First-principles data

CaRhSiN (space group P4/nmm) was studied in MACE-MPA-0 (machine-learned potential), where its modulus of rigidity (Hill average) equals 49.32 GPa, its isotropic Young's modulus in the Voigt–Reuss–Hill (VRH) scheme equals 128.5 GPa, its elastic constant C11 equals 147.0 GPa, its elastic constant C12 equals 79.66 GPa, its elastic constant C13 equals 82.84 GPa and its elastic constant C33 equals 205.8 GPa.
Within SevenNet-0 (machine-learned potential), BaCaMg₂Bi₄ (space group Imma) is found to have a modulus of rigidity (Hill average) of 8.66 GPa, an isotropic Young's modulus in the Voigt–Reuss–Hill (VRH) scheme of 23.24 GPa, a max. Γ phonon freq. (computed cell) of 202.9 1/cm, a formation energy referenced to the P4/nmm phases of BaMgBi₂ and CaMgBi₂ of 6.824 meV atom⁻¹, a Poisson's ratio (Hill) of 0.342 and a longitudinal wave speed c_L in a polycrystal of 2.337 km/s.
Ca₁₂SnSi₃O₄ (space group Im3̄m) was studied in MACE-MPA-0 (machine-learned potential), where its modulus of rigidity (Hill average) equals 37.98 GPa, its isotropic Young's modulus in the Voigt–Reuss–Hill (VRH) scheme equals 92.76 GPa, its max. Γ phonon freq. (computed cell) equals 343.4 1/cm, its Poisson's ratio (Hill) equals 0.221, its longitudinal wave speed c_L in a polycrystal equals 6.138 km/s and its polycrystalline shear wave velocity equals 3.673 km/s.
Cd₂Hg₄SeS₅ (space group P1) was studied in Stillinger-Weber (force field), where its modulus of rigidity (Hill average) equals 28.00 GPa, its isotropic Young's modulus in the Voigt–Reuss–Hill (VRH) scheme equals 73.25 GPa, its max. Γ phonon freq. (computed cell) equals 357.2 1/cm, its formation energy referenced to the Cc phases of CdHg₂Se₃ and CdHg₂S₃ equals 1.310 meV atom⁻¹, its Poisson's ratio (Hill) equals 0.308 and its longitudinal wave speed c_L in a polycrystal equals 3.833 km/s.
double perovskite Ba₂NiMoO₆ was studied in r2SCAN+rVV10, where its modulus of rigidity (Hill average) equals 80.14 GPa, its isotropic Young's modulus in the Voigt–Reuss–Hill (VRH) scheme equals 204.3 GPa, its elastic constant C11 equals 234.0 GPa, its elastic constant C12 equals 109.5 GPa, its elastic constant C44 equals 94.88 GPa and its maximum spin magnetic moment on a single atom equals 1.684 μ_B. In experiments on it, the ordered moment is 2.04 μB (for Ni, by neutron diffraction, on a powder).
SrMg₂Rh (space group R3m) was studied in PET-MAD-S 1.6 (machine-learned potential), where its modulus of rigidity (Hill average) equals 17.15 GPa, its isotropic Young's modulus in the Voigt–Reuss–Hill (VRH) scheme equals 44.92 GPa, its elastic constant C11 equals 73.33 GPa, its elastic constant C12 equals 39.67 GPa, its elastic constant C13 equals 19.44 GPa and its elastic constant C33 equals 58.58 GPa.
Within PET-MAD-S 1.6 (machine-learned potential), Cd4HgS4Se (space group Imm2) is found to have a modulus of rigidity (Hill average) of 14.38 GPa, an isotropic Young's modulus in the Voigt–Reuss–Hill (VRH) scheme of 39.81 GPa, a Poisson's ratio (Hill) of 0.384, a longitudinal wave speed c_L in a polycrystal of 3.749 km/s, a polycrystalline shear wave velocity of 1.627 km/s and an elastic Debye temperature θ_D of 184.2 K.
HfZrSbAs (space group P3̄m1) was studied in PET-MAD-S 1.6 (machine-learned potential), where its modulus of rigidity (Hill average) equals 58.52 GPa, its isotropic Young's modulus in the Voigt–Reuss–Hill (VRH) scheme equals 148.6 GPa, its elastic constant C11 equals 155.4 GPa, its elastic constant C12 equals 70.41 GPa, its elastic constant C13 equals 89.51 GPa and its elastic constant C33 equals 163.7 GPa.